Calculated properties

At the GGA-PBEsol level, a sheet of TiSnS4 shows a mean nearest-neighbour distance of 2.458 Å, a thickness between the outermost atoms of 2.902 Å, a lattice parameter along the a axis of 3.492 Å, a lattice constant b of 6.208 Å and a mean distance d_avg of the 6 nearest atoms from the Ti site of 2.442 Å.
At the PET-OMat-S (machine-learned potential) level, Mg5Co9P7 (space group P-6) shows a GH of 64.88 GPa, a Hill-averaged Young's modulus of 170.1 GPa, an elastic stiffness coefficient c11 of 239.4 GPa, an elastic stiffness coefficient c12 of 108.4 GPa, an elastic stiffness coefficient c13 of 113.0 GPa and an elastic stiffness coefficient c33 of 206.5 GPa.
At the GGA-PBE level, PtNiCu6 (space group P4/mmm) shows a density of states N(E) averaged over approximately EF ± 0.2 eV of 0.509 states/eV per atom.
In experiments on WO3 (P21/c), the smallest direct gap is 3.5 eV (direct optical gap, photoelectrochemical). According to GW (G₀W₀@PBE), WO3 (space group P4/nmm) has a calculated Eg (direct) of 1.128 eV.
Experiment gives Na2Cu2TeO6 (C2/m) a = 5.702, b = 8.657, c = 5.939 Å (295 K, neutron powder diffraction, on the paper's own axes). According to GGA-PBEsol, Na2Cu2TeO6 (space group C2/m, #12) has a lattice parameter along the a axis of 5.800 Å, a lattice constant b of 8.648 Å, a c-axis length of 5.986 Å, a density ρ of 4.827 g/cm³, a mean nearest-neighbour distance of 2.011 Å and a lattice parameter β (conventional cell) of 114.6 °.
At the GGA-PBEsol level, Co3NiSi4 (space group R3, #146) (-3% uniaxial strain along [1-100]) shows a c-axis length of 7.715 Å, a density ρ of 6.858 g/cm³, a mean nearest-neighbour distance of 2.285 Å, a min. Si–1NN distance of 2.252 Å, a first-shell Si bond distance (max.) of 2.777 Å and a mean ε_trans of 0.888 %.
According to PET-OMAD-S (machine-learned potential), YGa5N6 (space group P-3m1, #164) has an incompressibility of 197 GPa.
At the r²SCAN level, AuInSe2 (space group I4/mcm, #140) shows a volume of 23.5 Å^3/atom.
According to HSE, ordered Zr0.25Ti0.75O2 (space group Cm, #8) (at 10 GPa) has a calculated VBM–CBM gap of 4.57 eV.
According to GGA-PBE, RuCo2Ni3Si3 (space group Amm2, #38) (on the lattice of RuPd2Ni3Si3) has a density of states N(E) averaged over approximately EF ± 0.2 eV of 0.825 states/eV per atom, a spin polarisation near the Fermi level of -31.21 % and a maximum atom-resolved spin moment of 0.856 Bohr magnetons.
According to GGA-PBE, cubic AlP (-0.8% biaxial strain in the (001) plane) has a hole effective mass (harmonic mean over directions) of 0.372 m₀, a strain energy of 1.121 meV/atom and a mean biaxial stress (tension positive) of -1.040 GPa.
According to GGA-PBEsol, LaLuO3 (space group P3m1, #156) (+0.75% uniaxial strain along [11-20]) has a lowest zone-centre optic mode frequency (negative when imaginary) of 99.84 cm⁻¹.
At the LDA (VWN) level, CdPbO2 (space group P4mm, #99) shows an electron band mass of 0.68 m₀.
According to PBE0, MgZnSc4O8 (space group F-43m) (-2.4% uniaxial strain along [001]) has a calculated VBM–CBM gap of 6.10 eV.
In the lab, NiTe (P63/mmc) shows a formation enthalpy of -38 kJ/mol (298 K). At the PBE+D3(BJ) level, NiTe (space group R-3m, #166) shows an E_form of -0.17 eV per atom.
According to GGA-PBE, BiFe2SbO6 (space group Cm) has a maximum atom-resolved spin moment of 3.924 Bohr magnetons.
Measurements on unstrained CaTe (Fm-3m) find a volume of 31.93 Å³/atom (diffraction). According to WC, rock-salt CaTe (+2% uniaxial strain along [001]) has a volume of 31.7 Å^3/atom.
According to LAK, Ti3Ta3Al2C4 (space group P-3m1, #164) (remark: doubtful: it includes the strain energy of another functional's geometry) has an E_form of -0.79 eV per atom.
According to PET-OMat-S (machine-learned potential), Ir2PtNiSi4 (space group Amm2, #38) has an E_form of -0.53 eV per atom.
At the GGA-PBE level, CaLa2SnO6 (space group P2_1/c, #14) shows an electron band mass of 0.53 m₀.
At the MACE-MPA-0 (machine-learned potential) level, ordered CdS0.5Te0.5 (space group P3m1, #156) shows a lowest zone-centre optic mode frequency (negative when imaginary) of 35.81 cm⁻¹.
According to r²SCAN, PbFCl-type SrFCl (-1.2% biaxial strain in the (001) plane) has an electron band mass of 0.54 m₀.
At the MACE-MPA-0 (machine-learned potential) level, ordered Mg0.6Cd0.4O (space group R-3m, #166) shows a volume of 11.2 Å^3/atom.
According to rev-vdW-DF2, ScB2N3 (space group R-3c) (on the lattice of AlB2N3) has a calculated Eg (direct) of 1.489 eV.
According to HSE06@PBE, ordered K0.5Na0.5ZnF3 (space group Fm-3m, #225) (+1.5% uniaxial strain along [001]) has a calculated Eg (direct) of 5.818 eV.
At the r²SCAN level, a sheet of BiInSe3 (+1.6% biaxial strain in its plane) shows a lowest zone-centre optic mode frequency (negative when imaginary) of 26.14 cm⁻¹.
According to DFT-LDA, ordered GeS0.5Se1.5 (space group P3m1, #156) has an E_form of -0.19 eV per atom.
According to TASK, ZnGeO2 (space group Cmc2_1, #36) has a hole effective mass (harmonic mean over directions) of 0.750 m₀.
According to optB88-vdW, MgAl (space group R-3m, #166) has a density of states N(E) averaged over approximately EF ± 0.2 eV of 0.388 states/eV per atom.
According to GGA-PBEsol, ordered In0.5Ga0.5N (space group Pmc2_1, #26) (+1.5% uniaxial strain along [010], other dimensions held) has a mean nearest-neighbour distance of 2.009 Å, a min. N–1NN distance of 1.951 Å and a first-shell N bond distance (max.) of 2.178 Å.
According to GGA-PBEsol, FeB4 (space group Pnnm) (at 2.5 GPa) has a first-shell Fe bond distance (max.) of 2.226 Å and a volume change of -0.851 %.
At the optB88-vdW level, a two-dimensional (2D) nanosheet of GeBi2Te4 (remark: doubtful) shows an IP of 4.87 eV.